Computed values

compound	space group	system	theory	remark	formation energy [eV/atom]	experiment
linnaeite (tricobalt tetrasulfide)	-	-	GGA-PBE	-	-0.44	formation enthalpy = -360 kJ/mol (298 K, thermochemical tables)
SnMoCl4	P2/m	-	rev-vdW-DF2	-	-0.81	-
PbGa	I-4m2	-	GGA-PBE	-	0.15	-
Mn4TiSnO8	I-4m2	-	PBE+U	-	-2.34	-
B2 RuNb	Pm-3m	-	GGA-PBE	-	-0.17	-
Ba2SrTi2SnO9	Cmmm	-	vdW-DF	-	-3.05	-
InGaSnO5	P2/m	-	GGA-PBEsol	doubtful: it includes the strain energy of another functional's geometry	-1.74	-
ScNaH2F2	R3m	-	revTPSS	doubtful: it includes the strain energy of another functional's geometry	-1.92	-
Ga2Al5As7	C2	C2 order with 48% unlike pairs	GGA-PBEsol	-	-0.39	-
Cr2MnSb3	P-3m1	-	GGA-PBEsol	doubtful	0.09	-
Sn4C9Si3	P3m1	-	GGA-PBE	doubtful: it includes the strain energy of another functional's geometry	0.87	-
GeTiO4	Cmmm	-	GGA-PBE	-	-2.32	-
PtCd2	Fm-3m	-	rSCAN	-	-0.28	-
MnCoAl2	P4/mmm	-	GGA-PBEsol	-	-0.39	-
zinc-blende Si0.5Ge0.5	F-43m	-	r²SCAN	doubtful: it includes the strain energy of another functional's geometry	0.02	-
Ti2Ta2NbCo5	P4/mmm	-	GGA-PBEsol	-	-0.24	-
SrAl2TiO6	P4/mmm	-	GGA-PBE	doubtful: it includes the strain energy of another functional's geometry	-2.54	-
ordered Cd0.5Zn0.5O	Cmmm	-	r²SCAN	-	-1.38	-
In3SbSeTe5	Cm	-	GGA-PBE	-	-0.25	-
tungsten trisulphide	P4/ncc	-	LAK	doubtful: it includes the strain energy of another functional's geometry	-0.41	-
HfVO4	I4_1md	-	revPBE	doubtful: it includes the strain energy of another functional's geometry	-2.70	-
YAl2N3	Cm	-	GGA-PBEsol	doubtful: it includes the strain energy of another functional's geometry	-1.35	-
ordered Hf0.5Ti0.5Si2	C2/m	-	GGA-PBE	doubtful: it includes the strain energy of another functional's geometry	-0.53	-
millerite-type nickel(II) selenide	-	-	rev-vdW-DF2	-	-0.31	NiSe (phase not stated): formation enthalpy = -14.1 kcal/mol (298 K)